{"compound": "TiNbCo10", "space_group": "C2/m", "method": "LDA", "magnetic moment per atom [μB per atom]": 0.80}
{"compound": "Fe8Al", "space_group": "I4/mmm", "method": "mBEEF", "magnetic moment per atom [μB per atom]": 2.26}
{"compound": "Zr3Ir6Fe2Co", "space_group": "C2/m", "method": "LDA+SOC", "magnetic moment per atom [μB per atom]": 0.28}
{"compound": "Mn2CoAl", "space_group": "F-43m", "system": "+1.5% (110) biaxial strain", "method": "rev-vdW-DF2", "magnetic moment per atom [μB per atom]": 1.78, "observed": "unstrained Mn2CoAl (F-43m): saturation moment per atom = 0.515 μB (polycrystal, 5 K, SQUID VSM magnetisation)"}
{"compound": "γ′-Ni3Ga", "method": "r2SCAN+rVV10", "magnetic moment per atom [μB per atom]": 0.23, "observed": "Ni3Ga (Pm-3m): saturation moment per atom = 0.122 μB (doped with 1 at.% Fe; printed per Fe atom, magnetization)"}
{"compound": "AlCo3Ge2", "space_group": "P6/mmm", "system": "lattice parameters set to SnCo3Ge2 values", "method": "GGA-PBEsol", "magnetic moment per atom [μB per atom]": 0.04}
{"compound": "TiAu2Zn", "space_group": "P4/mmm", "system": "lattice parameters set to ScAu2Zn values", "method": "GGA-PBEsol", "magnetic moment per atom [μB per atom]": 0.22}
{"compound": "Ba2RuAlO6", "space_group": "Fm-3m", "system": "strained +1.5% in shear between [110] and [001]", "method": "LDA", "remark": "not the ground state", "magnetic moment per atom [μB per atom]": 0.22}
{"compound": "Sr2CrNbO6", "space_group": "C2/m", "system": "+3% uniaxial deformation along [010]", "method": "WC", "remark": "not the ground state", "magnetic moment per atom [μB per atom]": 0.30}
{"compound": "Mn2Mo", "space_group": "Fmmm", "method": "LDA", "remark": "doubtful", "magnetic moment per atom [μB per atom]": 1.14}
{"compound": "Sr2MnO2F2", "space_group": "I4/mmm", "system": "lattice parameters set to Sr2CuO2F2 values", "method": "BLYP", "magnetic moment per atom [μB per atom]": 0.47}
{"compound": "Mg2Co3As", "space_group": "R-3m", "method": "r²SCAN", "magnetic moment per atom [μB per atom]": 0.40}
{"compound": "Ni3Pd", "space_group": "I4/mmm", "method": "r2SCAN+SOC", "magnetic moment per atom [μB per atom]": 0.66, "observed": "Ni0.75Pd0.25 (alloy, Fm-3m): saturation moment per atom = 0.59 μB"}
{"compound": "Fe4Ni5", "space_group": "I4/mmm", "method": "r²SCAN", "magnetic moment per atom [μB per atom]": 1.72}
{"compound": "Fe3Ge", "space_group": "Fm-3m", "system": "-2.4% uniaxial strain along [111]", "method": "BEEF-vdW", "magnetic moment per atom [μB per atom]": 1.44, "observed": "unstrained Fe3Ge (Fm-3m): saturation moment per atom = 1.323 μB (saturation magnetisation)"}
{"compound": "Fe2Co", "space_group": "P-3m1", "system": "-3% (0001) biaxial strain", "method": "HSE", "magnetic moment per atom [μB per atom]": 2.53}